| formula | symmetry | system | theory | remark | result | experimental value |
|---|---|---|---|---|---|---|
| GeTe | - | 2D sheet | GGA-PBEsol | - | direction-averaged hole mass mh (harmonic mean) 0.075 m0 | - |
| fcc Hf | - | - | LDA | - | electronic density of states near the Fermi level (within about 0.2 eV) 1.380 states/eV per atom; average Fermi velocity 5.093 10⁵ m/s | - |
| niobium oxide NbO2 | I4_1/amd | at 3 gigapascals | GGA-PBE | - | ΔV/V0 -1.695 % | - |
| HfZrSe2Te2 | - | sheet | r²SCAN | - | electronic density of states near the Fermi level (within about 0.2 eV) 0.113 states/eV per atom | - |
| silver indium telluride AgInTe2 | R3m | (11-20) biaxial strain, ε = -2.4% | GGA-PBEsol | - | V/N 26.1 Å3/atom | unstrained AgInTe2 (I-42d): volume 33.02 Å³/atom (diffraction) |
| Hf2MoCN2 | Imm2 | - | PET-OMat-S (machine-learned potential) | - | formation energy from the elements -1.14 eV/atom | - |
| gold indium germanide Au4InGe | P-6m2 | with the lattice vectors of Cu4InGe | GGA-PBE | - | electronic density of states near the Fermi level (within about 0.2 eV) 0.361 states/eV per atom | - |
| Pt-In compound PtIn2 | Fm-3m | - | GGA-PBEsol | - | V/N 21.6 Å3/atom | volume 21.48 Å³/atom (diffraction) |
| beta-Ga2Se3 | Cc | -1.5% biaxial strain in the (001) plane | GGA-PBEsol | - | cell length a 6.564 Å; length of lattice vector b 11.49 Å; lattice constant c 6.671 Å; density ρ 5.240 g/cm3; avg. NN distance rNN 2.395 Å; distance from selenium to the closest atom in its first coordination shell 2.350 Å | Ga2Se3 (Cc): a = 6.66 Å (diffraction structure determination, on the paper's own axes) |
| ordered MgGe0.5Si0.5N2 | P2_1 | +1% (010) biaxial strain, out-of-plane dimension fixed | GGA-PBEsol | - | direction-averaged hole mass mh (harmonic mean) 1.557 m0; average in-plane stress (tensile positive) 4.040 GPa | - |
| Ni3CoGe2Si2 | Pm | (010) biaxial strain, ε = -0.8% | GGA-PBE | - | longest Si bond length in the first coordination shell 2.796 Å; εzz (z normal to the (010) plane) 1.288 % | - |
| BiPSeTe2 | - | 2D sheet | LDA | doubtful | ionization potential (IP) 5.28 eV | - |